Computed values

## HfSiTe (P4/nmm), I substituting for Te, 1 in 8
PBE+rVV10L results
average DOS within approximately ±0.4 eV of the Fermi level: 0.247 states/eV per atom

## CuPt-ordered InAlP2 (R3m), (11-20) surface, 10.1 Å film
PBEsol results
conduction band minimum below the vacuum level: 4.4 eV

## cadmium telluride (CdTe), (1 1 0) surface plane, 13.8 Å thick film
PBEsol+D3 results
ionisation energy: 5.3 eV
measured: ionisation energy 5.78 eV ((110) face, photothreshold)

## Mg4ZrSnO8 (P2/m, No. 10), Bi-for-Mg substitution (site 2 of 2), Bi doping level: 25%
SCAN results
remark: doubtful
M_tot per cell: 0.224 Bohr magnetons
largest atomic spin magnetic moment: 0.157 Bohr magnetons

## ZrGeTe (P4/nmm, No. 129), P-for-Te substitution, on 1 of 8 sublattice sites
PBE results
substitution energy: 0.1 eV

## BeNi, film with its surfaces parallel to the (110) planes, ca. 11 Å thick
PBEsol results
average DOS within approximately ±0.2 eV of the Fermi level: 0.406 states/eV per atom

## Sr2MgB2O6 (1 0 0) (C2/m, No. 12), 11.8 Å thick film
r²SCAN results
γ_surf: 1.1 J/m²

## TiNbSi4 (Amm2, No. 38)
AM05 results
average DOS within approximately ±0.4 eV of the Fermi level: 0.409 states/eV per atom

## NbWS3Se (P1, No. 1), neutral Nb on the W site (next to 3 S and 3 Se), 24-site supercell
rVV10 results
average DOS within approximately ±0.4 eV of the Fermi level: 0.544 states/eV per atom

## YScF6 (Fm-3m, No. 225)
PBE results
remark: doubtful
reciprocal of the direction-averaged inverse hole effective mass: 4.002 m_e

## calcite-type scandium borate (R-3c, No. 167), Sn-for-Sc substitution, Sn doping level: 25%
PBE results
M_tot per cell: 0.920 Bohr magnetons
largest atomic spin magnetic moment: 0.275 Bohr magnetons

## gallium phosphate (GaPO4) (I-4, No. 82), (1 0 0) surface plane, 7.4 Å thick film
PBE results
theoretical minimum vertical band gap: 3.234 eV
measured: bulk GaPO4 (P3121): band gap 7.1 eV

## Ca2PbF6 (P-3m1)
SevenNet-0 (machine-learned potential) results
elastic constant C44: 37.81 GPa

## Ba2SnPbO6 (Fm-3m, No. 225)
PBE results
remark: doubtful: it includes the strain energy of another functional's geometry
heat of formation: -1.9 eV per atom

## LaMnSi2 (0 0 1) (Cmcm, No. 63), 10.0 Å thick film
LDA results
remark: doubtful: it includes the strain energy of another functional's geometry
γ_surf: 1.7 J/m²

## Mg3ZnO4 (R-3m, No. 166)
PBE results
atomic volume: 10 Å³ per atom